NH4PCl4 (space group P1) by r2SCAN+D4 -> net magnetic moment μ 0.0 μ_B/atom
TlGaCr$_2$O$_8$ (space group C2/m, No. 12) by r2SCAN -> net magnetic moment μ 0.0 μ_B/atom
Mo$_3$Co$_2$Be$_{18}$ (space group Fd$\bar{3}$m, No. 227) by r2SCAN -> G 82.5 GPa, elastic modulus 211 GPa
SrCaAu$_2$P$_2$ (space group P6$_3$/mmc, No. 194) by r2SCAN -> ρ$_{calc}$ 7.36 g/cm^3, decomposition energy ΔE$_d$ (compound minus competing phases) 9 meV/atom, cohesive energy 3.94 eV atom⁻¹, density of states at the Fermi level 0.112 per eV per atom
HgIn2Te4 (space group C2/m) by r2SCAN+rVV10 -> net magnetic moment μ 0.0 μ_B/atom
K$_3$AuSn$_4$ (space group Pmmn, No. 59) by HSE06 -> calculated minimum vertical gap between the valence and conduction bands 0.90 eV
Rb$_2$Ni$_5$Se$_5$ (space group Immm, No. 71) by r2SCAN -> E$_{form}$ -0.6 eV atom⁻¹
MnF$_3$ (space group Fmmm, No. 69) by r2SCAN+U -> ρ$_{calc}$ 3.05 g/cm^3, decomposition energy ΔE$_d$ (compound minus competing phases) 136 meV/atom; vs measured: MnF3 (triclinic, distorted rhombohedral, P-1): density 3.66 g/cm³ (powder, X-ray diffraction)
α-K$_2$AgF$_4$ by r2SCAN (remark: the magnetic order is undecided) -> net magnetic moment μ 0.1 μ_B/atom
PtCOCl$_2$ (space group P$\bar{1}$, No. 2) by r2SCAN+D4 -> net magnetic moment μ 0.0 μ_B/atom
Ca$_2$Ir$_3$Al (space group R$\bar{3}$m, No. 166) by r2SCAN -> ρ$_{calc}$ 10.64 g/cm^3, decomposition energy ΔE$_d$ (compound minus competing phases) 2 meV/atom, cohesive energy 5.50 eV atom⁻¹, density of states at the Fermi level 0.62 per eV per atom
Au$_3$TeBr (space group R3m, No. 160) by HSE06 -> calculated band gap 2.3 eV
Mo$_2$O$_5$ (space group C2/c, No. 15) by HSE06 -> net magnetic moment μ 0.0 μ_B/atom
ThOsO$_4$F$_4$ (space group F$\bar{4}$3m, No. 216) by r2SCAN+rVV10 -> ρ$_{calc}$ 3.25 g/cm^3, decomposition energy ΔE$_d$ (compound minus competing phases) 330 meV/atom, cohesive energy 5.39 eV atom⁻¹
Lu5Si3B (space group P63/mcm) by r2SCAN -> ρ$_{calc}$ 8.85 g/cm^3, decomposition energy ΔE$_d$ (compound minus competing phases) 157 meV/atom, cohesive energy 5.27 eV atom⁻¹, density of states at the Fermi level 0.67 per eV per atom
α-CdP$_2$ by r2SCAN+rVV10 -> E$_{form}$ -0.2 eV atom⁻¹
Sr$_3$Ga$_2$P$_4$ (space group C2/c, No. 15), gap: HSE06, wavelength: 589, thickness: 500 by r2SCAN+rVV10 with independent particles and HSE06's gap -> α(589 nm) 0.45 per μm, theoretical maximum solar cell efficiency for a film 500 nm thick 15.5 %, ion-clamped dielectric constant within the independent-particle approximation (IPA) 8.24
Pb$_2$SnF$_6$ (space group P$\bar{1}$, No. 2) by PBE -> cell volume per atom 19 Å3/atom
CsCl (space group F$\bar{4}$3m, No. 216) by PBE -> ρ$_{calc}$ 2.34 g/cm^3, decomposition energy ΔE$_d$ (compound minus competing phases) 84 meV/atom, cohesive energy 3.00 eV atom⁻¹; vs measured: CsCl (CsCl type, Pm-3m): density 3.99 g/cm³ (293 K, X-ray density); CsCl (Pm-3m): cohesive energy 3.23 eV per atom
Rb$_2$KInF$_6$ (space group Fm$\bar{3}$m, No. 225) by PBE -> cell volume per atom 20 Å3/atom; vs measured: volume 18.78 Å³/atom (298 K, diffraction)
CsPSO6 (space group P21/m) by r2SCAN+rVV10 -> G 26 GPa, elastic modulus 65 GPa
ReC$_4$N$_3$ (space group R$\bar{3}$c, No. 167) by r2SCAN -> net magnetic moment μ 0.0 μ_B/atom
K$_6$LaSb$_3$ (space group Cmc2$_1$, No. 36) by r2SCAN+rVV10 -> ρ$_{calc}$ 3.18 g/cm^3, decomposition energy ΔE$_d$ (compound minus competing phases) 40 meV/atom, cohesive energy 2.52 eV atom⁻¹
Rb2ReCl6 (space group Fm-3m) by r2SCAN+rVV10 -> G 11 GPa, elastic modulus 27 GPa